First-principles data

V5CN4 [R-3m] (-1% biaxial strain parallel to (11-20)) was studied in GGA-PBEsol, where its volume equals 8.4 Å³ per atom.
Mg2Zn2S2SeTe [P1] (-3% biaxial strain parallel to (001)) was studied in GGA-PBE, where its volume equals 24.1 Å³ per atom.
Within GGA-PBE, BaSrCu2O4 [Amm2] is found to have a volume of 16.0 Å³ per atom.
Within PET-MAD-S 1.6 (machine-learned potential), CNb2 [P-3m1] is found to have a volume of 14.2 Å³ per atom.
Within WC, WC-type niobium mononitride (uniaxial strain ε = +1% along [0001]) is found to have a volume of 10.8 Å³ per atom. As measured, unstrained NbN (P-6m2) has a volume of 10.44 Å³/atom (diffraction).
Within GGA-PBE, gamma-titanium monohydride [P4_2/mmc] is found to have a volume of 10.0 Å³ per atom.
Within PET-OMat-S (machine-learned potential), Li4AuCuSb2 [R3m] is found to have a volume of 17.0 Å³ per atom.
Within MS2, Y2AlInN4 [I-4m2] is found to have a volume of 12.7 Å³ per atom.
Within GGA-PBE, Rb2NiAs2 [Cmcm] is found to have a volume of 29.9 Å³ per atom.
Within PET-OMat-S (machine-learned potential), Ni2TeCS2 [P2_1] (-1% biaxial strain parallel to (001)) is found to have a volume of 15.5 Å³ per atom.
Within GGA-PBEsol, Cr3Si-type trimolybdenum silicide is found to have a volume of 14.4 Å³ per atom. Experiment gives Mo3Si (Pm-3n) a volume of 14.64 Å³/atom (diffraction).
Na2OsS4 [P-62m] was studied in SevenNet-l3i5 (machine-learned potential), where its volume equals 20.6 Å³ per atom.